Computed values

[PBEsol] Nb2NiSi2 [P4/mbm]: intrinsic resistivity at 300 K = 43.0 uOhm cm
[PBEsol] NiAl2 [P-62m], on the lattice of IrAl2: intrinsic resistivity at 300 K = 23.2 uOhm cm
[r2SCAN] Mo2Si [I4/mmm]: intrinsic resistivity at 300 K = 38.6 uOhm cm
[PBEsol] ZrIr2In [I4/mmm]: intrinsic resistivity at 300 K = 8.4 uOhm cm
[PBEsol] Zr2CB [P4mm]: intrinsic resistivity at 300 K = 11.5 uOhm cm
[PBEsol] Ti4GeSi [I422]: intrinsic resistivity at 300 K = 27.6 uOhm cm
[r2SCAN] YZr2B6 [P6/mmm]: intrinsic resistivity at 300 K = 8.0 uOhm cm
[PBEsol] LaZn3Si [I4mm], on the lattice of LaZn3Al: intrinsic resistivity at 300 K = 23.6 uOhm cm
[r2SCAN] Li2RuIn [F-43m]: intrinsic resistivity at 300 K = 13.9 uOhm cm
[r2SCAN] HfTaWMo [Cmm2]: intrinsic resistivity at 300 K = 18.1 uOhm cm
[PBEsol] ScLaRu2Sn2 [P4mm]: intrinsic resistivity at 300 K = 55.7 uOhm cm
[PBEsol] Ta4AlGa [I422]: intrinsic resistivity at 300 K = 46.2 uOhm cm
[r2SCAN] Mg2RuGa3 [R-3m]: intrinsic resistivity at 300 K = 30.9 uOhm cm
[r2SCAN] ScNi4Cd [F-43m]: intrinsic resistivity at 300 K = 11.9 uOhm cm
[r2SCAN] Y6Al2C [Fm-3m]: intrinsic resistivity at 300 K = 79.6 uOhm cm
[PBEsol] ScNb2Al4 [I4/mmm], constrained to the ScW2Al4 lattice: intrinsic resistivity at 300 K = 22.4 uOhm cm
[r2SCAN] HfIrSn [F-43m]: intrinsic resistivity at 300 K = 62.1 uOhm cm
[r2SCAN] niobium monoxide (NbO) [Pm-3m], 10 GPa: intrinsic resistivity at 300 K = 15.6 uOhm cm; vs lab value: NbO (NaCl type, Pm-3m) at ambient pressure: resistivity = 13 μΩ cm (300 K)
[r2SCAN] MgZrRhCu [F-43m]: intrinsic resistivity at 300 K = 31.1 uOhm cm
[PBEsol] Zr2CuSb3 [P-4m2]: intrinsic resistivity at 300 K = 43.2 uOhm cm
[PBEsol] TiRu3 [P63/mmc]: intrinsic resistivity at 300 K = 38.7 uOhm cm
[PBEsol] Zn2Al3 [R-3m]: intrinsic resistivity at 300 K = 4.9 uOhm cm
[r2SCAN] TiPd3 [I4/mmm]: intrinsic resistivity at 300 K = 14.1 uOhm cm
[PBEsol] PtCd2 [Cmcm]: intrinsic resistivity at 300 K = 7.3 uOhm cm
[PBEsol] CaY2Pt3 [P4/mmm]: intrinsic resistivity at 300 K = 8.4 uOhm cm
[PBEsol] MoMgZn2 [P4/mmm], constrained to the MoAgZn2 lattice: intrinsic resistivity at 300 K = 19.4 uOhm cm
[PBEsol] CrB-type HfAl: intrinsic resistivity at 300 K = 28.0 uOhm cm
[r2SCAN] AuPd [Pmmn]: intrinsic resistivity at 300 K = 3.3 uOhm cm; vs lab value: AuPd (alloy, Fm-3m): resistivity = 23.53 μΩ cm (293 K, recommended value from a critical evaluation of measurements)
[PBEsol] TiTaNb4N6 [P-6m2]: intrinsic resistivity at 300 K = 23.5 uOhm cm
[PBEsol] Y2Pt3Si [R-3m]: intrinsic resistivity at 300 K = 18.5 uOhm cm
[r2SCAN] BaZnSiGe2 [I4mm]: intrinsic resistivity at 300 K = 17.9 uOhm cm
[r2SCAN] NbV5 [P-3m1] (remark: doubtful): intrinsic resistivity at 300 K = 48.5 uOhm cm